Calculated properties

When TaMo7 in P4/mmm (-1.6% uniaxial strain along [110]) is calculated with DFT (r2SCAN), the a-axis lattice constant is 4.454 Å, the lattice parameter c is 6.379 Å, the calculated density is 11.19 g/cm³, the ⟨dNN⟩ is 2.733 Å, the shortest Mo–X distance (X in the first shell) is 2.727 Å and the distance from molybdenum to the furthest atom in its first coordination sphere is 2.751 Å.
We ran hybrid DFT (HSE06) on Sn2ZrPbO6 in P4mm and found that its a-axis lattice constant is 4.115 Å, its lattice parameter c is 8.299 Å, its calculated density is 7.465 g/cm³, its ⟨dNN⟩ is 2.124 Å, its shortest Zr–X distance (X in the first shell) is 1.993 Å and its distance from zirconium to the furthest atom in its first coordination sphere is 2.194 Å.
When NaFeAlH6 in P312 is calculated with hybrid DFT (HSE06), the a-axis lattice constant is 4.284 Å, the lattice parameter c is 5.076 Å, the calculated density is 2.303 g/cm³, the ⟨dNN⟩ is 1.682 Å, the shortest Fe–X distance (X in the first shell) is 1.594 Å and the distance from iron to the furthest atom in its first coordination sphere is 1.594 Å.
We ran DFT (PBEsol) on VMo2S4 in C2/m (uniaxially strained by +1.2% along [001]) and found that its a-axis lattice constant is 12.50 Å, its unit-cell parameter b is 3.146 Å, its lattice parameter c is 6.030 Å, its calculated density is 5.713 g/cm³, its ⟨dNN⟩ is 2.373 Å and its shortest S–X distance (X in the first shell) is 2.365 Å.
We ran DFT (PBEsol) on Ti2FeAuCo2Al2 in P-4m2 and found that its a-axis lattice constant is 4.010 Å, its lattice parameter c is 6.466 Å, its calculated density is 8.313 g/cm³, its ⟨dNN⟩ is 2.524 Å, its shortest Al–X distance (X in the first shell) is 2.518 Å and its distance from aluminum to the furthest atom in its first coordination sphere is 2.970 Å.
When Ba3Sc2Bi4 in C2/m ((100) plane strained biaxially by +0.75%) is calculated with DFT (r2SCAN), the a-axis lattice constant is 15.77 Å, the unit-cell parameter b is 4.990 Å, the lattice parameter c is 10.89 Å, the calculated density is 6.159 g/cm³, the ⟨dNN⟩ is 3.080 Å and the shortest Sc–X distance (X in the first shell) is 2.809 Å.
When stannite Cu2ZnSiTe4 in I-42m (uniaxially strained by +1.5% along [110]) is calculated with hybrid DFT (HSE06), the a-axis lattice constant is 6.034 Å, the lattice parameter c is 11.88 Å, the calculated density is 5.613 g/cm³, the ⟨dNN⟩ is 2.571 Å, the shortest Si–X distance (X in the first shell) is 2.543 Å and the distance from silicon to the furthest atom in its first coordination sphere is 2.548 Å. In the lab, unstrained Cu2ZnSiTe4 (stannite, I-42m) shows a = 5.972, c = 11.797 Å (300 K) and a density of 5.77 g/cm³ (300 K, X-ray).
We ran DFT (r2SCAN) on Hf2TiSiO8 in P2/m (at a pressure of 6 GPa) and found that its a-axis lattice constant is 4.561 Å, its unit-cell parameter b is 3.017 Å, its lattice parameter c is 9.168 Å, its calculated density is 7.386 g/cm³, its ⟨dNN⟩ is 1.897 Å and its shortest Hf–X distance (X in the first shell) is 2.011 Å.
When Ba2HgAs2 in Cmc21 (-2.4% biaxial strain in the (001) plane) is calculated with hybrid DFT (HSE06), the a-axis lattice constant is 4.495 Å, the unit-cell parameter b is 17.08 Å, the lattice parameter c is 8.316 Å, the calculated density is 6.504 g/cm³, the ⟨dNN⟩ is 2.939 Å and the shortest Ba–X distance (X in the first shell) is 3.196 Å.
When K2AuCuSe2 in C2/m is calculated with hybrid DFT (HSE06), the a-axis lattice constant is 15.01 Å, the unit-cell parameter b is 4.911 Å, the lattice parameter c is 5.282 Å, the calculated density is 4.235 g/cm³, the ⟨dNN⟩ is 2.661 Å and the interaxial angle β in the conventional cell is 90.74 deg.
We ran DFT (PBEsol) on TiWCo9Cu in R3m (+1.5% uniaxial strain along [1-100]) and found that its a-axis lattice constant is 5.071 Å, its lattice parameter c is 18.19 Å, its calculated density is 10.27 g/cm³, its ⟨dNN⟩ is 2.460 Å, its shortest W–X distance (X in the first shell) is 2.453 Å and its distance from tungsten to the furthest atom in its first coordination sphere is 2.554 Å.
When WZr2Se3Te3 in Cm (at 4 GPa) is calculated with r²SCAN+rVV10, the a-axis lattice constant is 18.88 Å, the unit-cell parameter b is 3.632 Å, the lattice parameter c is 6.242 Å, the calculated density is 7.655 g/cm³, the ⟨dNN⟩ is 2.663 Å and the mean Zr-site bond distance (CN = 6) is 2.732 Å.
We ran DFT (PBEsol) on Pt2PdMn3 in P3m1 (without spin polarization) and found that its a-axis lattice constant is 2.637 Å, its lattice parameter c is 12.75 Å, its calculated density is 14.30 g/cm³ and its ⟨dNN⟩ is 2.507 Å.
When BaFeNiP2O8 in R3 is calculated with DFT (r2SCAN), the a-axis lattice constant is 4.834 Å, the lattice parameter c is 23.36 Å, the calculated density is 4.655 g/cm³ and the ⟨dNN⟩ is 1.722 Å.
When La9Co2Sn3 in P-3m1 is calculated with DFT (r2SCAN), the a-axis lattice constant is 7.380 Å, the lattice parameter c is 9.050 Å, the calculated density is 6.707 g/cm³ and the ⟨dNN⟩ is 2.839 Å.
When chalcopyrite CuBS2 is calculated with hybrid DFT (HSE06), the a-axis lattice constant is 5.025 Å, the lattice parameter c is 8.948 Å, the calculated density is 4.072 g/cm³, the ⟨dNN⟩ is 2.025 Å, the shortest S–X distance (X in the first shell) is 1.938 Å and the distance from sulfur to the furthest atom in its first coordination sphere is 1.938 Å. Measurements on it find a = 5.044, c = 8.947 Å (powder X-ray diffraction).
We ran DFT (r2SCAN) on HfV3Co4Si4 in Pm and found that its a-axis lattice constant is 6.041 Å, its unit-cell parameter b is 3.594 Å, its lattice parameter c is 6.842 Å, its calculated density is 7.595 g/cm³, its ⟨dNN⟩ is 2.336 Å and its interaxial angle β in the conventional cell is 90.69 deg.
When C2N4O4Te3 in C2/c (at a pressure of 6 GPa) is calculated with HSE06+D3, the a-axis lattice constant is 13.58 Å, the unit-cell parameter b is 8.687 Å, the lattice parameter c is 7.983 Å, the calculated density is 4.753 g/cm³, the ⟨dNN⟩ is 1.508 Å and the shortest C–X distance (X in the first shell) is 1.391 Å.
When Sr2Pd4As3 in I-4m2 (at a pressure of 2 GPa) is calculated with DFT (r2SCAN), the a-axis lattice constant is 4.305 Å, the lattice parameter c is 19.84 Å, the calculated density is 7.456 g/cm³, the ⟨dNN⟩ is 2.639 Å, the shortest As–X distance (X in the first shell) is 2.402 Å and the distance from arsenic to the furthest atom in its first coordination sphere is 2.882 Å.
When Si5CSn4 in R3m (at a pressure of 3 GPa) is calculated with DFT (r2SCAN), the a-axis lattice constant is 3.987 Å, the lattice parameter c is 49.33 Å, the calculated density is 4.602 g/cm³, the ⟨dNN⟩ is 2.381 Å, the shortest C–X distance (X in the first shell) is 2.195 Å and the distance from carbon to the furthest atom in its first coordination sphere is 2.379 Å.
We ran DFT (r2SCAN) on YAuSnS3 in Cmcm and found that its a-axis lattice constant is 4.048 Å, its unit-cell parameter b is 14.15 Å, its lattice parameter c is 10.20 Å, its calculated density is 5.693 g/cm³ and its ⟨dNN⟩ is 2.519 Å.
We ran DFT (r2SCAN) on CsCoS2 in Immm ((100) plane strained biaxially by -2.25%) and found that its a-axis lattice constant is 5.431 Å, its unit-cell parameter b is 7.018 Å, its lattice parameter c is 11.86 Å, its calculated density is 3.761 g/cm³, its ⟨dNN⟩ is 2.524 Å and its shortest Co–X distance (X in the first shell) is 2.206 Å.
When UCo2Ge2 in I4/mmm (+0.8% biaxial strain in the (001) plane) is calculated with DFT (PBEsol), the a-axis lattice constant is 3.998 Å, the lattice parameter c is 9.518 Å, the calculated density is 10.94 g/cm³, the ⟨dNN⟩ is 2.462 Å, the shortest Ge–X distance (X in the first shell) is 2.307 Å and the distance from germanium to the furthest atom in its first coordination sphere is 2.454 Å. Measurements on unstrained UCo2Ge2 (LT, ThCr2Si2 type, I4/mmm) find a = 4.01, c = 9.878 Å.
When InGeTe2 in P4/mmm is calculated with DFT (r2SCAN), the a-axis lattice constant is 4.317 Å, the lattice parameter c is 6.105 Å, the calculated density is 6.461 g/cm³ and the ⟨dNN⟩ is 3.052 Å.
We ran DFT (r2SCAN) on Cu2GeTe3 in Cc and found that its a-axis lattice constant is 7.312 Å, its unit-cell parameter b is 12.69 Å, its lattice parameter c is 7.349 Å, its calculated density is 6.016 g/cm³, its ⟨dNN⟩ is 2.563 Å and its interaxial angle β in the conventional cell is 109.4 deg. Measurements on Cu2GeTe3 (phase not stated) find a density of 5.92 g/cm³.
We ran DFT (r2SCAN) on Ta2RuSi2 in P4/mbm and found that its a-axis lattice constant is 6.062 Å, its lattice parameter c is 4.074 Å, its calculated density is 11.52 g/cm³ and its ⟨dNN⟩ is 2.478 Å.
When cubic SrTiO3 in Pm-3m ((111) plane strained biaxially by +2.4%) is calculated with DFT (PBEsol), the a-axis lattice constant is 3.935 Å, the calculated density is 5.005 g/cm³, the ⟨dNN⟩ is 2.123 Å, the shortest Ti–X distance (X in the first shell) is 1.968 Å, the distance from titanium to the furthest atom in its first coordination sphere is 1.968 Å and the lattice strain perpendicular to the (111) planes is -1.458 %. Experimentally, unstrained SrTiO3 (cubic perovskite, Pm-3m) has a = 3.897 Å. Experimentally, unstrained SrTiO3 (tausonite, cubic perovskite, Pm-3m) has a density of 5.12 g/cm³.
We ran hybrid DFT (HSE06) on Ga5Al2Sb7 in I-4m2 (+2.4% uniaxial strain along [001]) and found that its a-axis lattice constant is 4.318 Å, its lattice parameter c is 43.98 Å, its calculated density is 5.082 g/cm³, its ⟨dNN⟩ is 2.669 Å, its shortest Sb–X distance (X in the first shell) is 2.667 Å and its distance from antimony to the furthest atom in its first coordination sphere is 2.678 Å.
When BeAs2 in C2/c is calculated with hybrid DFT (HSE06), the a-axis lattice constant is 10.65 Å, the unit-cell parameter b is 10.65 Å, the lattice parameter c is 8.357 Å, the calculated density is 4.695 g/cm³, the ⟨dNN⟩ is 2.228 Å and the interaxial angle β in the conventional cell is 108.6 deg.
When GdOCl in P4/nmm (+1.5% uniaxial strain along [001]) is calculated with DFT (PBEsol), the a-axis lattice constant is 3.887 Å, the lattice parameter c is 6.742 Å, the calculated density is 6.806 g/cm³, the ⟨dNN⟩ is 2.527 Å, the shortest Cl–X distance (X in the first shell) is 3.057 Å and the distance from chlorine to the furthest atom in its first coordination sphere is 3.887 Å. Experiment gives unstrained GdOCl (P4/nmm) a = 3.95, c = 6.672 Å (powder X-ray diffraction).
We ran DFT (PBEsol) on Pt4AuCu5 in P4/mmm and found that its a-axis lattice constant is 2.747 Å, its lattice parameter c is 17.81 Å, its calculated density is 16.00 g/cm³ and its ⟨dNN⟩ is 2.627 Å.
We ran DFT (r2SCAN) on CrPt2Cd in P4/mmm (uniaxially strained by +2.4% along [110]) and found that its a-axis lattice constant is 2.875 Å, its lattice parameter c is 7.654 Å, its calculated density is 14.56 g/cm³, its ⟨dNN⟩ is 2.715 Å, its shortest Pt–X distance (X in the first shell) is 2.662 Å and its distance from platinum to the furthest atom in its first coordination sphere is 2.925 Å.